| Crystal | Space group | System | Method | Remark | Result | measured |
|---|---|---|---|---|---|---|
| BaPdS2 | Cmcm | - | HSE06 hybrid DFT | - | enthalpy of formation -1.44 eV/atom | - |
| Zn₂TaN₃ | Cmc2₁, orthorhombic | - | Boltzmann equation in the hybrid HSE06 | - | coherence fraction κC/κL at 300 K (HSE06, BTE) 0.87 %; max-to-min anisotropy ratio of the phonon thermal conductivity at 300 K from HSE06 BTE calculations 1.17; HSE06 Boltzmann-transport lattice thermal conductivity κl along the poorest-conducting direction at 300 K 20.49 W/mK; mode-averaged relative phonon linewidth ⟨Γ/ω⟩ (HSE06 + BTE, 300 K) 0.98 %; κl,avg (HSE06, T = 300 K) 21.9 W/mK | - |
| Na₂CdSnS₄ | I4̄, tetragonal | (101) facet | r2SCAN meta-GGA | may be polar | surface energy σ 0.41 J/m2 | - |
| Bi₂Se₃ | Pnma, orthorhombic | - | HSE06+D3 | - | total magnetic moment per atom 0.00 μB/atom | - |
| Rb2Au3 | Immm | - | r²SCAN, from the optical spectrum | - | Drude plasma energy ħω_p 4.07 eV | - |
| β-Si₃N₄ | P6₃/m, hexagonal | temperature: 300 | GGA-PBEsol | - | κL in the highest-conductivity direction (BTE, PBEsol, 300 K) 251.11 W/mK; orientation-averaged κph at 300 K with all elements monoisotopic, from PBEsol Boltzmann transport 159.21 W/mK; four-phonon scattering fraction for heat-carrying phonons at 300 K (BTE, PBEsol) 2.3 %; mean free path at which the normalised cumulative κph reaches 0.5 at 300 K in PBEsol BTE calculations 195.2 nm; κ_lat (a axis, 300 K, PBEsol BTE) 103.34 W/mK; κph,b (300 K, PBEsol BTE) 103.34 W/mK | thermal conductivity 69 W/(m K) (in the basal plane, 300 K) |
| MoSi2-type Ti2Zn | I4/mmm | - | r2SCAN meta-GGA | - | total magnetic moment per atom 0.00 μB/atom | - |
| Ho₂Ni₂Al | Immm, orthorhombic | - | r²SCAN, from the optical spectrum | - | Drude plasma energy ħω_p 4.02 eV | - |
| ordered ZnSe₀.₂S₀.₈ | I4̄m2, tetragonal | - | HSE06 hybrid DFT | - | theoretical smallest direct band-gap energy Eg,dir 3.05 eV; theoretical band gap including spin-orbit coupling 2.97 eV | - |
| Ca₂TeCl₂ | P3̄m1, trigonal | - | HSE06 hybrid DFT | - | theoretical smallest direct band-gap energy Eg,dir 4.10 eV | - |
| InV₂O₅ | C2/c, monoclinic | - | r2SCAN meta-GGA | - | enthalpy of formation -2.37 eV/atom | - |
| grossite (CaAl₄O₇) | - | - | r2SCAN meta-GGA | - | enthalpy of formation -3.32 eV/atom | formation enthalpy -950.7 kcal/mol, or -3.436 eV/atom (298 K) |